orthorhombic CuSe$_{3}$Br (Pmna) by HSE06+D3, Reuss's bound, as under hydrostatic pressure -> bulk modulus B 23 GPa
triclinic cupric tungstate by r²SCANh -> cell volume per atom 11.1 Å3/atom [measured: volume = 11.02 Å³/atom (diffraction)]
inverse spinel magnesium thioindate (Imma) by HSEsol -> computed electronic band gap 2.04 eV
spinel ZnGa2O4 (Fd-3m) by vdW-DF2 -> cell volume per atom 11.4 Å3/atom
Co2MnGe (Fm-3m) by AM05 -> formation energy -0.27 eV per atom [measured: formation enthalpy = -0.328 eV per atom (give or take 0.031, at 298 K, by direct synthesis calorimetry)]
perovskite potassium metatantalate by DFT-r2SCAN -> lattice parameter along the a axis 3.991 Å [measured: a = 3.989 Å (single crystal)]
Rh2O3 (R-3c) by rev-vdW-DF2 -> formation energy -0.82 eV per atom [measured: Rh2O3 (phase not stated): formation enthalpy = -383 kJ/mol (298 K)]
orthorhombic barium manganese tetrafluoride (Cmc2$_{1}$) by r²SCAN+D3 (remark: in its own antiferromagnetic order) -> magnetization M 0.00 μ_B/atom
tetragonal cadmium telluromolybdate (P$\bar{4}$2$_{1}$m) by DFT-PBEsol -> cell volume per atom 13.9 Å3/atom [measured: volume = 14.07 Å³/atom (293 K, diffraction)]
rocksalt sodium fluoride (Fm$\bar{3}$m) by PET-OMat (a learned potential that was trained on PBE), at its own relaxed structure and not DFT's -> cell volume per atom 12.9 Å3/atom [measured: volume = 12.49 Å³/atom (341 K, diffraction)]
mixed-valence perovskite CsAuI$_{3}$ by r²SCAN-L -> lattice parameter along the a axis 8.366 Å, c-axis lattice parameter 12.231 Å [measured: a = 8.285, c = 12.085 Å (tetragonal distorted perovskite, single crystal, 298 K, single-crystal X-ray diffraction)]
cadmium selenochromite spinel by RPBE -> G (polycrystalline average) 24.6 GPa, orientation-averaged Young's modulus 64.8 GPa, aggregate Poisson's ratio 0.316, single-crystal elastic constant C11 81.2 GPa, single-crystal elastic constant C12 47.6 GPa, single-crystal elastic constant C13 47.6 GPa
hcp Sc (P63/mmc) by BEEF-vdW -> cell volume per atom 24.6 Å3/atom [measured: volume = 24.81 Å³/atom (diffraction)]
c-trizirconium tetranitride by PBE0 -> lattice parameter along the a axis 6.742 Å [measured: a = 6.74 Å (cubic (c-Zr3N4))]
NbSbO4 (Pna21) by B3LYP (remark: of the electrons alone, at long wavelengths) -> optical refractive index 2.21, Δn 0.0648 [measured: refractive index = 2.4588 (stibiocolumbite, at 589 nm, greatest principal value, natural mineral, may contain Ta)]
orthorhombic terbium manganite (Pnma) by RPBE (remark: the highest polar mode's) -> transverse optical phonon frequency at the Γ point 530 cm^-1
monoclinic lithium azide (C2/m) by HSEsol -> lattice parameter along the a axis 5.490 Å, cell parameter along the b axis 3.283 Å, c-axis lattice parameter 4.803 Å, interaxial angle β 104.88 degrees [measured: a = 5.627, b = 3.319, c = 4.979 Å (on the paper's own axes)]
Th3N4 (R-3m) by revPBE -> lattice parameter along the a axis 3.889 Å, c-axis lattice parameter 27.693 Å [measured: a = 3.87, c = 27.39 Å (hexagonal)]
BiTeCl (P63mc) by r²SCAN+D4 -> computed smallest valence-to-conduction band separation at the same k-point 1.59 eV [measured: band gap = 0.77 eV (an absorption edge that doping may raise slightly, at 5 K, by infrared transmission, on thin flakes)]
beta-NbPt$_{3}$ by DFT-PBE -> cell volume per atom 15.9 Å3/atom [measured: volume = 15.35 Å³/atom (diffraction)]
EuGa2Se4 (Fddd) by BLYP (remark: in its own antiferromagnetic order) -> magnetization M 0.00 μ_B/atom
cubic indium monoarsenide (F$\bar{4}$3m) by RPBE -> single-crystal elastic constant C33 65.4 GPa, single-crystal elastic constant C44 32.1 GPa, single-crystal elastic constant C66 32.1 GPa [measured: C44 = 39.6 GPa]
CsCl-type thallium monoiodide by r²SCAN-L (remark: without LO-TO splitting) -> highest phonon wavenumber at q = 0 (without LO–TO splitting) 26 cm^-1 [measured: zone-centre TO phonon = 53 cm⁻¹ (CsCl type, infrared absorption)]
Cs4Ge(P2Se6)2 (Pca21) by PBE0 (remark: it relaxed far from the starting structure) -> formation energy -0.67 eV per atom